crystal; space group; method; remark; maximum zone-center phonon frequency (no LO-TO splitting) [cm⁻¹]; experiment
PON; Cc; HSE06 hybrid DFT; without LO-TO splitting; 1339; -
zinc-blende GeSi; F-43m; r2SCAN+rVV10; without LO-TO splitting; 418; Si0.5Ge0.5 (diamond-type random alloy, Fd-3m): highest zone-centre phonon = 490 cm⁻¹ (film, 300 K, Raman scattering)
Li₂SeO₄·H₂O; P1; r2SCAN meta-GGA; without LO-TO splitting; 3712; -
LiCaLaSe₃; Imm2; r2SCAN+rVV10; without LO-TO splitting; 208; -
GeCl2; P-3; r2SCAN+rVV10; without LO-TO splitting; 284; -
Mg(SCN)₂; P2₁/c; r2SCAN meta-GGA; without LO-TO splitting; 2184; -
SrGeP2Se6; P21; r2SCAN+rVV10; without LO-TO splitting; 482; -
Na2PdS2; Cmc21; r2SCAN+rVV10; without LO-TO splitting; 335; -
KPb₂Br₅; I4/mcm; r2SCAN+rVV10; without LO-TO splitting; 148; -
Li₂CdTiO₄; I-42m; r2SCAN meta-GGA; without LO-TO splitting; 737; -
zircon-type ScPO4; I41/amd; HSE06 hybrid DFT; without LO-TO splitting; 1098; -
LaSBr; P4/nmm; DFT (PBE); without LO-TO splitting; 272; -
orthorhombic Ca₂Si; -; r2SCAN meta-GGA; without LO-TO splitting; 270; -
Sb₂SiO₅; C2/c; r2SCAN meta-GGA; without LO-TO splitting; 1072; -
YAgS₂; I4₁md; r2SCAN+rVV10; without LO-TO splitting; 302; -
HgSbAsS₄; P1; r2SCAN+rVV10; without LO-TO splitting; 367; -
Rb₂GaCl₇; P2₁/m; HSE06 hybrid DFT; without LO-TO splitting; 398; -
LiCaBO₃; P6₃/m; r2SCAN meta-GGA; without LO-TO splitting; 1228; -
Li₃(N₃)Br₂; C2/m; r2SCAN meta-GGA; without LO-TO splitting; 2188; -
CsLuF₄; Cmcm; r2SCAN+rVV10; without LO-TO splitting; 544; -
Na₂HgO₂; I4/mmm; HSE06 hybrid DFT; without LO-TO splitting; 649; -
calcite-type CdCO₃; -; r2SCAN meta-GGA; without LO-TO splitting; 1404; highest zone-centre phonon = 1393 cm⁻¹ (powder, Raman at ambient conditions)
Li₂PdCl₄; C2/m; r2SCAN meta-GGA; without LO-TO splitting; 347; -
sinhalite (MgAlBO₄); -; HSE06 hybrid DFT; without LO-TO splitting; 1102; -
chalcopyrite CaGeN₂; -; r2SCAN+rVV10; without LO-TO splitting; 789; -
PdP₄S₃; I-43m; r2SCAN+rVV10; without LO-TO splitting; 529; -
ScTeCl; Cmcm; r2SCAN+rVV10; without LO-TO splitting; 298; -
ordered Cd₀.₅Zn₀.₅Sb₂; F222; r2SCAN+rVV10; without LO-TO splitting; 179; -
Na₂Se₂; P6₃/mmc; r2SCAN+rVV10; without LO-TO splitting; 252; -
NaCuTe; P4/nmm; r2SCAN meta-GGA; without LO-TO splitting; 166; -
RbK₂TbCl₆; R3; r2SCAN meta-GGA; without LO-TO splitting; 272; -
RbBr2; C2/m; r2SCAN+rVV10; without LO-TO splitting; 206; -